Compound  Symmetry  System  Functional  Remark  Calculated band gap Eg [eV]  lab value
tetragonal SiS₂  I4̄2d, #122  with the lattice vectors of GeS₂  optB88-vdW  doubtful: it relaxed to a cell whose proportions differ from the given one's by over 8%  3.01  -
Sr2AlNbO6  P4/mmm  -3% biaxial strain in the (100) plane, other dimensions held  r2SCAN meta-GGA  -  0.78  -
monoclinic ordered Hf₀.₂₅Ti₀.₇₅O₂  C2/m, #12  +3.6% (001) biaxial strain, out-of-plane dimension fixed  DFT (PBEsol)  -  1.72  -
rhombohedral ordered Na₀.₅Li₀.₅NbO₃  R3, #146  +0.5% biaxial strain parallel to (101̄0)  DFT (PBE)  -  3.22  -
orthorhombic RbOH  Cmcm, #63  -  r2SCAN meta-GGA  -  3.81  -
monoclinic GaSiGe₂  P2, #3  -  PBE+D3(BJ)  -  0.00  -
monoclinic Co₂ZnO₃ (cobalt zinc oxide)  C2/m, #12  spin-restricted  vdW-DF-cx  -  0.00  -
rhombohedral Bi₂ScFeO₆ (bismuth scandium iron oxide)  R3, #146  +3% (112̄0) biaxial strain, out-of-plane dimension fixed  DFT (PBEsol)  doubtful  0.89  -
TiSTe  -  2D sheet, under an in-plane biaxial strain of +2%  RPBE  -  0.00  -
corundum-type In₂O₃  R3̄c, #167  -  DFT (PBE)  -  1.02  band gap 3.0 eV (corundum type, approximate)
rhombohedral Pb₂BiTaO₆ (lead bismuth tantalum oxide)  R3̄, #148  -  vdW-DF-cx  -  1.90  -
monoclinic Ag₂PdSn intermetallic  Pm, #6  -  r2SCAN+rVV10  -  0.00  -
monoclinic ordered Mg₀.₅Zn₀.₅O  Cm, #8  -  vdW-DF-cx  -  2.02  Mg0.5Zn0.5O (alloy, P63mc): band gap 4.5 eV (film)
trigonal MgCd₂S₃ (magnesium cadmium sulfide)  P3m1, #156  -  HSE06@PBE  -  2.41  -
cubic ordered SrHf₀.₅Zr₀.₅O₃  Fm3̄m, #225  at 5 GPa  DFT-LDA  -  3.50  -
trigonal PbSi₅C₃Ge₃  P3m1, #156  +0.75% strain applied along the [11̄00] axis  DFT (PBE)  -  0.00  -
KYTi2O6  P4/mmm  at 6 GPa  AM05  -  1.58  -
Pb2Bi2Se5  P-3m1  -  LDA (VWN)  -  0.29  -
tetragonal Cs₂FI  P4/mbm, #127  -  HSE06@PBE  -  4.16  -
GaAl2Sb3  Cm  -  HSE06 hybrid DFT  -  1.40  -
tetragonal ordered AlP₀.₄As₀.₄Sb₀.₂  I4̄m2, #119  -  HSE06+D3(BJ)  -  1.61  -
tetragonal ordered W₀.₅Mo₀.₅O₃  P4mm, #99  at 3 GPa  DFT (PBEsol)  -  0.16  -
cubic Li₂O (lithium oxide)  Fm3̄m, #225  +0.8% biaxial strain parallel to (111)  PW91  -  5.23  unstrained Li2O (Fm-3m): band gap 8.0 eV
Cs2BaSnBr2Cl4  I4/mmm  on the lattice of Cs2PbSnBr2Cl4  LAK  -  3.24  -
trigonal Co₃B (cobalt boride)  P3̄m1, #164  -  DFT (PBE)  -  0.00  Co3B (Pnma): band gap 0 eV (a metal, no gap)
tetragonal Sr₂ScTaO₆ (strontium scandium tantalum oxide)  P4/mmm, #123  -  HSE06 hybrid DFT  -  2.62  -
delafossite AgInO2  R-3m  +1% biaxial strain in the (0001) plane  HSE06@PBE  -  1.53  unstrained AgInO2 (α, delafossite, R-3m): band gap 1.92 eV
tetragonal NbPO₅  P4/nmm, #129  -3% (001) biaxial strain, out-of-plane dimension fixed  DFT (PBE)  -  3.41  -
orthorhombic ordered Ba₀.₅Sr₀.₅ZrO₃  Amm2, #38  -  DFT (PBE)  -  3.25  -
monoclinic Y₄PO₄I  C2/m, #12  -  DFT-LDA  -  0.24  -
hexagonal PtGe (platinum germanide)  P6₃mc, #186  -  DFT (PBE)  -  0.00  PtGe (B31, Pnma): band gap 0 eV (a metal, no gap)
tetragonal KNbO₃  -  -  GW (G₀W₀@PBE)  -  2.67  -